Simulation summary

Crystal & Space group & Case & Method & Remark & Result & experiment \\
\hline
rhombohedral CrInF$_{6}$ & No. 148 & - & PBEsol & doubtful & hole mass (harmonic mean over directions) 6.778 m_e & - \\
tetragonal FeRh$_{2}$Al$_{3}$ & No. 123 & shear strain of +1.8% between the [100] and [001] directions & r2SCAN & - & mean distance to the nearest neighbour 2.497 Å; shortest distance from Fe to its first shell of neighbours 2.451 Å; longest distance from Fe to its first shell of neighbours 2.477 Å & - \\
orthorhombic CO$_{2}$ & No. 62 & - & PBEsol+D3(BJ) & - & volume 14.2 Å³/atom & CO2 (Pa-3): volume = 14.82 Å³/atom (150 K, diffraction) \\
monoclinic KSbCl$_{4}$ & No. 12 & - & rev-vdW-DF2 & - & volume 29.7 Å³/atom & - \\
tetragonal CdSc$_{2}$O$_{4}$ & No. 111 & - & rSCAN & - & formation energy -2.81 eV/atom & - \\
cubic Rb$_{2}$MnFeC$_{6}$N$_{6}$ & No. 225 & - & vdW-DF-cx & - & net magnetic moment 0.31 μB/atom & - \\
triclinic C$_{6}$H$_{28}$N$_{6}$S$_{6}$Pb$_{2}$ & No. 2 & - & MACE-MPA-0 (machine-learned potential) & - & volume 12.3 Å³/atom & - \\
Ge2Ga2Se5 & P-3m1 & - & HSE12s & - & theoretical band gap 0.00 eV & - \\
Ba2In2O5 & Ima2 & -1% uniaxial strain along [010] & HSE06 & - & theoretical smallest direct gap 2.179 eV & Ba2In2O5 (Ima2): optical gap = 2.94 eV (at an unstated temperature, by diffuse reflectance spectroscopy, on a polycrystal) \\
cubic CaLi & No. 221 & - & HSE06 & - & density of states within about 0.2 eV of the Fermi level 0.730 states/eV per atom; mean Fermi velocity 6.965 10⁵ m/s; shear modulus (Hill average) 9.18 GPa; Young's modulus (Hill average) 23.18 GPa; elastic constant C11 25.95 GPa; elastic constant C12 11.39 GPa & - \\
cubic Li$_{2}$PtH$_{6}$ & No. 225 & +2% [110] uniaxial strain, lateral dimensions fixed & HSE06 & - & theoretical smallest direct gap 5.549 eV; energy relative to the unstrained cell 0.455 meV/atom; uniaxial stress, positive in tension 1.263 GPa & - \\
rhombohedral CdBi$_{2}$S$_{4}$ & No. 166 & -1.5% [1$\bar{1}$00] uniaxial strain & HSE06+D3 & - & volume 24.4 Å³/atom & - \\